Simulation summary

monoclinic CaAl2O4 (calcium monoaluminate) [P21/m]
functional: r²SCAN
total (electronic + ionic) dielectric constant: 10

CaSnSiO5 [C2/c]
functional: r2SCANh
total (electronic + ionic) dielectric constant: 17
measured: static permittivity = 11.4 (polycrystal, microwave dielectric measurement)

trigonal Sc2In4O9 [P-3c1]
functional: r²SCAN
total (electronic + ionic) dielectric constant: 14

Dy2SiO5 [C2/c]
functional: PBE0
total (electronic + ionic) dielectric constant: 11

rhombohedral BaAl2Sb2O7 [R32]
functional: HSE06
total (electronic + ionic) dielectric constant: 8

tetragonal Zn2SiS4 [I-4]
functional: B3LYP
total (electronic + ionic) dielectric constant: 8

anatase-type ZrO2 [I41/amd]
functional: HSE06
total (electronic + ionic) dielectric constant: 14
measured: ZrO2 (phase not stated): static permittivity = 25

triclinic Hf15SiO32 [P1]
functional: r²SCAN
total (electronic + ionic) dielectric constant: 18

n = 2 Ruddlesden–Popper Sr3Ti2O7
functional: r2SCANh
total (electronic + ionic) dielectric constant: 118
measured: static permittivity = 58 (ceramic, microwave frequency)

breyite (monocalcium silicate) [P-1]
functional: r²SCAN
total (electronic + ionic) dielectric constant: 9
measured: static permittivity = 6.17 (wollastonite, 293 K)

triclinic Ca5Ge3O11 [P-1]
functional: r2SCANh
total (electronic + ionic) dielectric constant: 11

LN-type zinc tin trioxide
functional: r²SCAN
total (electronic + ionic) dielectric constant: 16